First-principles data

* WZ indium(III) arsenide: PET-OMAD-S (machine-learned potential) (remark: without LO-TO splitting) top optical phonon 209 cm-1; vs experiment: InAs (P63mc): highest zone-centre phonon 217.2 cm⁻¹ (nanostructure, 78 K, Raman scattering)